DFT results

monoclinic Ta2Mo2SeTe7 (#6)
functional: r2SCAN+rVV10
volume per atom: 25.7 Å³ per atom

orthorhombic ZnMn2O4 (#74), biaxial ε∥ = -1%, (001) plane
functional: PBE
net spin moment: 0.29 μ_B/atom

rhombohedral LuNbC2 (#166)
functional: MACE-MPA-0 (machine-learned potential)
remark: without LO-TO splitting
highest Γ-point phonon frequency: 598 cm⁻¹

orthorhombic ordered Sn0.75Ge0.25O2 (#71), biaxial ε∥ = +1%, (100) plane
functional: vdW-DF-C09
electron effective mass: 0.16 mₑ

cubic FeCoCuPb (#216)
functional: WC
net spin moment: 1.01 μ_B/atom

rhombohedral Li2MnV3O8 (#160)
functional: WC
net spin moment: 0.57 μ_B/atom

tetragonal Ge2ZrTiO6 (#123)
functional: MACE-MPA-0 (machine-learned potential)
lowest optical phonon frequency at Γ (imaginary shown as negative): -265.4 cm⁻¹

GaTiTaO6 (P42nm), at 5 GPa
functional: PBE
harmonic average of the effective mass of holes over crystal directions: 1.834 mₑ

orthorhombic Pb2TiNbO6 (#38)
functional: PBEsol
density: 8.504 g/cm³
mean nearest-neighbour distance: 2.083 Å
lattice parameter a: 3.999 Å
cell parameter along the b axis: 7.977 Å
lattice parameter c: 7.971 Å
average nearest-neighbor distance at the 6-coordinate Nb site: 2.000 Å

orthorhombic TaIr2WO8 (#35), with the lattice vectors of TaNb2WO8
functional: r2SCAN
remark: doubtful
density of states within about 0.4 eV of the Fermi energy: 0.325 states/eV per atom

YPbPI2 (P-6m2)
functional: rVV10
computed lowest direct band-gap energy E_dir: 0.774 eV

CdHgSTe (P3m1), -2% biaxial strain in the (0001) plane
functional: Stillinger-Weber (force field)
lowest optical phonon frequency at Γ (imaginary shown as negative): 55.81 cm⁻¹

Nb4AlN5 (C2/m)
functional: HSE06
computed band gap: 0.00 eV

trigonal HgBe3S3Se (#156)
functional: LDA
remark: doubtful: it includes the strain energy of another functional's geometry
E_f: -0.76 eV/atom

Ti2NiCu (P21/m)
functional: LDA
density: 6.964 g/cm³
mean nearest-neighbour distance: 2.473 Å
lattice parameter a: 6.038 Å
cell parameter along the b axis: 3.017 Å
lattice parameter c: 6.451 Å
cell angle beta (conventional cell): 117.8 °

monoclinic SnPtS4 (#12)
functional: GW (G0W0@PBE)
computed lowest direct band-gap energy E_dir: 2.029 eV

Y2Sc3N5 (C2/m), +2.4% shear strain between [001] and [010]
functional: PBE
mean nearest-neighbour distance: 2.258 Å
minimum first-shell distance around Y: 2.325 Å
maximum first-shell bond length around yttrium: 2.451 Å

tetragonal SrMgTe2 (#123)
functional: AM05
E_f: -1.12 eV/atom

rhombohedral ordered Ge1.5Si1.5N4 (#146), biaxial ε∥ = -2.4%, (10-10) plane
functional: PET-OMat-S (machine-learned potential)
volume per atom: 10.3 Å³ per atom

montroydite (HgO) (Pnma), +1.5% shear strain between [001] and [100]
functional: PBEsol+D3(BJ)
computed band gap: 1.06 eV
expt.: unstrained HgO (Pnma): band gap 2.2 eV

rhombohedral Zr5C3Si2 (#166)
functional: PET-OMat-S (machine-learned potential)
stiffness matrix element C44: 107.8 GPa

cubic Au2Pb (#227)
functional: EAM (force field)
volume per atom: 21.1 Å³ per atom
expt.: volume 20.75 Å³/atom (diffraction)

orthorhombic KLuHf2O6 (#25)
functional: PBEsol
E_f: -3.31 eV/atom

B2 MgAg (#221), P = 8 GPa
functional: PBEsol
lattice parameter a: 3.187 Å
density: 6.782 g/cm³
mean nearest-neighbour distance: 2.760 Å
minimum first-shell distance around Ag: 2.760 Å
maximum first-shell bond length around silver: 2.760 Å
volumetric change: -8.541 %
expt.: MgAg (beta', Pm-3m) at ambient pressure: density 6.013 g/cm³ (single crystal, 350 K); MgAg (Pm-3m) at ambient pressure: a = 3.28 Å (diffraction)